1. cubic perovskite CaMoO3 (space group Pm-3m), at 3 GPa: r²SCAN volume per atom 12.0 Å³ per atom [expt.: CaMoO3 (Pnma) at ambient pressure: volume 11.84 Å³/atom (diffraction)]
2. AgIn5Te8 (space group C2), at 3 GPa: PET-OMat-S (machine-learned potential) volume per atom 33.1 Å³ per atom
3. WC-type TaN: optB86b-vdW volume per atom 10.8 Å³ per atom [expt.: volume 10.78 Å³/atom (diffraction)]
4. HfSi3C2Ge2 (space group P3m1): PET-OMat-S (machine-learned potential) volume per atom 15.2 Å³ per atom
5. Na2CoGaO4 (space group P-3m1), at 10 GPa: PBE volume per atom 9.6 Å³ per atom
6. ZnTe (space group F-43m): r²SCAN volume per atom 28.2 Å³ per atom [expt.: volume 28.22 Å³/atom (diffraction)]
7. Zn5MgO6 (space group R3): SevenNet-0 (machine-learned potential) volume per atom 12.4 Å³ per atom
8. AgInSn2 (space group P-3m1): WC volume per atom 25.8 Å³ per atom
9. MnAu2ScO4 (space group P-3m1): PBE volume per atom 13.5 Å³ per atom
10. ordered Hf0.25Zr0.25Ti0.5O2 (space group Cmm2): PBE volume per atom 11.8 Å³ per atom
11. ordered CdS0.5Se0.5 (space group P-4m2): vdW-DF-cx volume per atom 27.2 Å³ per atom
12. Ca3W2O9 (space group R-3c): MACE-MPA-0 (machine-learned potential) volume per atom 13.2 Å³ per atom